Simulation summary

Formula & Symmetry & System & Functional & Remark & Result & measured \\
\hline
NaMoO2 & R-3m & -0.75% biaxial strain in the (11-20) plane & DFT-PBEsol & - & V/N 10.1 Å³/atom & - \\
cotunnite-type barium hydride & - & -1.2% uniaxial strain parallel to [100] & CHGNet 0.3.0+D3(BJ) (machine-learned potential) & - & V/N 17.7 Å³/atom & unstrained BaH2 (Pnma): volume 18.54 Å³/atom (diffraction) \\
ZnPbSeTe & P3m1, trigonal & - & WC & doubtful: the cell is unstable against strain in DFT & elastic stiffness constant C11 62.67 GPa; elastic stiffness constant C12 29.04 GPa; elastic stiffness constant C13 23.20 GPa; elastic stiffness constant C33 68.12 GPa; elastic stiffness constant C44 -24.88 GPa & - \\
TiSnSe2Te2 & Pm, monoclinic & - & optB88-vdW & doubtful & DOS within ~0.2 eV of E_F 0.369 states/eV per atom & - \\
Sr2HfZrO6 & C2/m, monoclinic & - & DFT-PBEsol & - & V/N 13.6 Å³/atom & - \\
Hf2ZrTiS8 & P2/m, monoclinic & under biaxial strain of -3% in the (001) plane & PBE+D3(BJ) & - & maximum distance from S to its first-shell neighbors 2.522 Å; (001) out-of-plane strain 0.996 % & - \\
Pt2In3 & P-3m1 & - & DFT-PBEsol & doubtful: the average over energy may be far from the value at the Fermi level itself, and can even change the other way & DOS within ~0.2 eV of E_F 0.237 states/eV per atom & - \\
rock-salt tantalum monocarbide & Fm-3m, cubic & - & rev-vdW-DF2 & without LO-TO splitting & highest Γ-point phonon frequency 550 cm⁻¹ & - \\